MACE-MPA-0 (machine-learned potential) predicts that ordered HfSe0.5S0.5 [#164] has a bulk modulus B of 147 GPa.

DFT (PBEsol) gives MnFe3Ni8 [#69] a bulk modulus B of 203 GPa.

MACE-MPA-0 (machine-learned potential) gives Mn2Ni3Au3 [#47] a bulk modulus B of 150 GPa.

r2SCAN+D3(BJ) gives indium monoselenide [#186] a bulk modulus B of 27 GPa. Experiment gives InSe (3-layer polytype, R3m) a bulk modulus of 35 GPa (ultrasonic measurement).

SevenNet-l3i5 (machine-learned potential) predicts that BaAl2Ti2O8 [#147] has a bulk modulus B of 67 GPa.

DFT (PBEsol) predicts that ordered In0.8Ga0.2Sb0.8As0.2 [#119] has a bulk modulus B of 46 GPa.

MACE-MPA-0 (machine-learned potential) predicts that NbPd [#123] has a bulk modulus B of 190 GPa.

r2SCAN meta-GGA gives Cs4RbAuO2Te [#123] a bulk modulus B of 20 GPa.

PET-OMat-S (machine-learned potential) predicts that LaAg2Sn2 [#139] has a bulk modulus B of 64 GPa.

SevenNet-l3i5+D3(BJ) (machine-learned potential) predicts that LiAlTiSe4 [I-4] has a bulk modulus B of 29 GPa.

DFT-LDA gives LaMnSiN [#129] a bulk modulus B of 161 GPa.

MACE-MPA-0 (machine-learned potential) gives CaCuPH [#186] a bulk modulus B of 68 GPa.

DFT (PBEsol) predicts that SrLiTeF [#129] has a bulk modulus B of 43 GPa.

HSE06 hybrid DFT gives MgZrAu [P4/nmm] a bulk modulus B of 74 GPa.

PET-OMat-S (machine-learned potential) gives Ta2Cr3Ru [#166] a bulk modulus B of 226 GPa.

r2SCAN meta-GGA gives ordered Hf0.5Ti1.5N [#99] a bulk modulus B of 196 GPa.

PET-OMat-S (machine-learned potential) gives NiSbSn [#166] a bulk modulus B of 77 GPa.

SevenNet-0 (machine-learned potential) gives Ni3AuN [Pm-3m] a bulk modulus B of 138 GPa.

DFT (PBEsol) predicts that Nb2CoZn [#123] has a bulk modulus B of 180 GPa.

PET-MAD-S 1.6 (machine-learned potential) predicts that LiAgPb2S3 [#8] (on the lattice of NaLiPb2S3) has a bulk modulus B of 22 GPa.

DFT (PBEsol) gives BaPbHgO2Cl2 [#8] a bulk modulus B of 37 GPa.

SevenNet-l3i5 (machine-learned potential) predicts that Co4PtAl5 [#123] has a bulk modulus B of 184 GPa.

EAM (force field) gives TaTi5Fe2 [#115] (remark: doubtful: the cell is unstable against strain in DFT) a bulk modulus B of 135 GPa.

MACE-MPA-0 (machine-learned potential) predicts that La2PtGa10 [#139] has a bulk modulus B of 73 GPa.

DFT (PBEsol) gives SrIn2CdCl6 [#146] a bulk modulus B of 24 GPa.

MACE-MPA-0 (machine-learned potential) gives HfAg5 [#123] a bulk modulus B of 87 GPa.

DFT (PBEsol) gives YAgTe2 [P-3m1] a bulk modulus B of 58 GPa.

MACE-MPA-0 (machine-learned potential) predicts that Zr3PtPdNiAl3 [#190] has a bulk modulus B of 134 GPa.

SevenNet-0 (machine-learned potential) predicts that TiMnFe4 [#216] has a bulk modulus B of 106 GPa.

HSE06 hybrid DFT gives Ti2InTe4 [#10] a bulk modulus B of 28 GPa.

MACE-MPA-0 (machine-learned potential) predicts that Nb8Ni3Pt [C2/m] has a bulk modulus B of 191 GPa.

DFT-LDA gives Li2CdSn [Fm-3m] (on the lattice of Li2CdGe) a bulk modulus B of 86 GPa.